Computed values

SevenNet-l3i5 (machine-learned potential) run on scandium arsenate in I-4, No. 82 finished: mean atomic volume = 24.3 Å³/atom
PET-MAD-S 1.6 (machine-learned potential) run on SnSi7 in Pm finished: mean atomic volume = 21.7 Å³/atom
DFT-PBEsol run on MoSi2-type Au2Al, P = 4 GPa finished: mean atomic volume = 15.7 Å³/atom
MACE-MPA-0 (machine-learned potential) run on zuktamrurite (iron diphosphide), +1.5% equibiaxial strain in (001) finished: mean atomic volume = 12.8 Å³/atom
SevenNet-0 (machine-learned potential) run on InAuO in P4/mmm, No. 123 (remark: doubtful: it relaxed to a cell whose proportions differ from the given one's by over 8%) finished: mean atomic volume = 17.6 Å³/atom
DFT-PBEsol run on GdOs2Si2 in I4/mmm, No. 139 finished: mean atomic volume = 16.6 Å³/atom
DFT (LDA) run on fluorite cerium dioxide finished: mean atomic volume = 12.9 Å³/atom [observed: volume 13.19 Å³/atom (295 K, diffraction)]
rev-vdW-DF2 run on Mo2SeTe3 in P3m1, No. 156 finished: mean atomic volume = 25.0 Å³/atom
GFN1-xTB (tight binding) run on zinc-blende SiGe in F-43m, at 4 GPa finished: mean atomic volume = 22.1 Å³/atom
PBE+U run on KCrAsO4 in Pna21, No. 33 finished: mean atomic volume = 16.4 Å³/atom
DFT (LDA) run on PbSi5 in P-1, No. 2 finished: mean atomic volume = 22.3 Å³/atom
DFT-PBEsol run on InScO3 in R32, No. 155 finished: mean atomic volume = 12.3 Å³/atom
Tersoff (force field) run on Ge11Si in Cm, +0.5% biaxial strain in the (010) plane finished: mean atomic volume = 22.6 Å³/atom
DFT-PBEsol run on NaLiNb2O6 in R3, No. 146, -1% equibiaxial strain in (11-20) finished: mean atomic volume = 11.2 Å³/atom
DFT-r2SCAN run on InGaAlAs3 in P3m1 finished: mean atomic volume = 24.7 Å³/atom
rev-vdW-DF2 run on WMoTe4 in P-3m1 finished: mean atomic volume = 25.4 Å³/atom
PET-MAD-S 1.6 (machine-learned potential) run on ZrWS4 in Pc, No. 7 finished: mean atomic volume = 19.1 Å³/atom
DFT-PBE run on GaB5N5P in P3m1, No. 156, -2.4% equibiaxial strain in (0001) finished: mean atomic volume = 7.5 Å³/atom
DFT-r2SCAN run on Sn9Si7 in Cm, No. 8 finished: mean atomic volume = 28.1 Å³/atom
DFT-PBE run on Co2PdNi4 in R-3m, No. 166, -1.2% equibiaxial strain in (0001) finished: mean atomic volume = 11.5 Å³/atom
PET-OMAD-S (machine-learned potential) run on TaNbO5 in Pm, +1.6% biaxial strain in the (001) plane finished: mean atomic volume = 14.1 Å³/atom
GFN1-xTB (tight binding) run on Ga3AlO6 in Cm, No. 8, P = 10 GPa finished: mean atomic volume = 10.3 Å³/atom
DFT-PBE run on BaSrRu2O6 in Amm2, +0.5% uniaxial strain along [100] finished: mean atomic volume = 13.0 Å³/atom
DFT (LDA) run on Pb3CdS4 in R-3m, No. 166 finished: mean atomic volume = 23.7 Å³/atom